First-principles data

GGA-PBEsol gives LaRuP in P4/nmm, #129 an atomic volume of 21 Å³ per atom. GGA-PBEsol gives InGa4AlSb6 in P3m1 (-1.5% uniaxial strain along [11-20]) an atomic volume of 29 Å³ per atom. r²SCAN+rVV10+SOC gives RbKCaSnO4 in P2/m (+3% biaxial strain in the (001) plane) an atomic volume of 16 Å³ per atom. GGA-PBEsol predicts that In$_2$Al$_2$PAs$_3$ in R3m, #160 has an atomic volume of 25 Å³ per atom. BEEF-vdW predicts that Ta$_2$W$_3$Nb$_2$ in R-3m, #166 has an atomic volume of 17 Å³ per atom. Experiment gives RhGa (Pm-3m) a volume of 13.55 Å³/atom (diffraction). MS2 predicts that B2 RhGa in Pm-3m, #221 has an atomic volume of 14 Å³ per atom. r²SCAN gives TaCuAl$_2$ in P4/mmm, #123 an atomic volume of 15 Å³ per atom. DFT-LDA predicts that ZrNbMoCu in F-43m, #216 has an atomic volume of 16 Å³ per atom. r²SCAN predicts that Sn$_2$GeSi in R3m, #160 has an atomic volume of 28 Å³ per atom. PET-OMat-S (machine-learned potential) predicts that HfPd$_2$Ag in P4/mmm, #123 has an atomic volume of 17 Å³ per atom. HSE12 predicts that Pb$_4$Si$_3$C in P3m1, #156 has an atomic volume of 26 Å³ per atom. r²SCAN gives Cd$_4$Se$_3$Te in Pm, #6 an atomic volume of 30 Å³ per atom. PET-OMat-S (machine-learned potential) gives InGa$_3$BSb$_5$ in R3m, #160 an atomic volume of 29 Å³ per atom. DFT-LDA predicts that MoPd$_4$ in I4/m, #87 ((001)-plane biaxial strain: +1%) has an atomic volume of 14 Å³ per atom. r²SCAN predicts that Hf$_5$Ga$_2$C$_3$ in R-3m, #166 (under 12 GPa) has an atomic volume of 15 Å³ per atom. rVV10 gives Ca$_4$O$_4$BrCl$_3$ in Cm, #8 an atomic volume of 20 Å³ per atom.